{"compound": "carbon", "space_group": "Fd-3m", "system": "under uniaxial strain of +4.5% in the [001] direction", "method": "GGA-PBE", "volume [Å³ per atom]": 5.9, "expt.": "unstrained C (Fd-3m): volume = 5.67 Å³/atom (293 K, diffraction)"}
{"compound": "lithium hexafluoroplatinate(IV)", "space_group": "P42/mnm", "system": "ε_biax = +1% in the (001) plane", "method": "GGA-PBE", "volume [Å³ per atom]": 11.8, "expt.": "unstrained Li2PtF6 (P42/mnm): volume = 10.93 Å³/atom (150 K, diffraction)"}
{"compound": "Ta2YLaO8", "space_group": "P2", "method": "GGA-PBE", "volume [Å³ per atom]": 13.4}
{"compound": "V2TaN3", "space_group": "Cm", "method": "r²SCAN", "volume [Å³ per atom]": 9.4}
{"compound": "selenious anhydride", "space_group": "P41212", "method": "SevenNet-0 (machine-learned potential)", "volume [Å³ per atom]": 16.3, "expt.": "SeO2 (P42/mbc): volume = 14.75 Å³/atom (286 K, diffraction)"}
{"compound": "Mo2Se3Te", "space_group": "P3m1", "system": "-0.5% uniaxial strain along [11-20]", "method": "MACE-MPA-0+D3(BJ) (machine-learned potential)", "volume [Å³ per atom]": 21.3}
{"compound": "HgCs2Se2", "space_group": "Pbam", "method": "PET-MAD-S 1.6+D3(BJ) (machine-learned potential)", "volume [Å³ per atom]": 40.2, "expt.": "volume = 39.83 Å³/atom (100 K, diffraction)"}
{"compound": "HfNbO4", "space_group": "Cmmm", "method": "GGA-PBE", "volume [Å³ per atom]": 12.5}
{"compound": "ordered Zr0.25Ti0.75Si2", "space_group": "Amm2", "system": "under uniaxial strain of +1.6% in the [010] direction", "method": "GGA-PBEsol", "volume [Å³ per atom]": 14.6}
{"compound": "Al2GaP2As", "space_group": "P3m1", "system": "-1% uniaxial strain along [11-20]", "method": "GFN1-xTB (tight binding)", "volume [Å³ per atom]": 21.8}
{"compound": "chromium(III) nitride", "space_group": "I4/mmm", "system": "ε_biax = +2.4% in the (001) plane", "method": "GGA-PBE", "volume [Å³ per atom]": 9.2, "expt.": "unstrained CrN (Fm-3m): volume = 8.92 Å³/atom (diffraction)"}
{"compound": "PdPtMg2", "space_group": "Fm-3m", "system": "under uniaxial strain of -0.5% in the [111] direction", "method": "SevenNet-l3i5 (machine-learned potential)", "volume [Å³ per atom]": 16.0}
{"compound": "rocksalt zirconium(III) nitride", "system": "ε_biax = +2% in the (001) plane", "method": "RPBE", "volume [Å³ per atom]": 12.6, "expt.": "unstrained ZrN (Fm-3m): volume = 11.99 Å³/atom (diffraction)"}
{"compound": "ordered HgS0.5Se0.5", "space_group": "Pmc21", "method": "Stillinger-Weber (force field)", "volume [Å³ per atom]": 26.6}
{"compound": "NiPtSi2", "space_group": "Pmn21", "system": "under uniaxial strain of +2% in the [100] direction", "method": "GGA-PBEsol", "volume [Å³ per atom]": 13.5}
{"compound": "Ca2SrF6", "space_group": "I4/mmm", "system": "ε_biax = -2% in the (001) plane", "method": "DFT-LDA", "volume [Å³ per atom]": 13.1}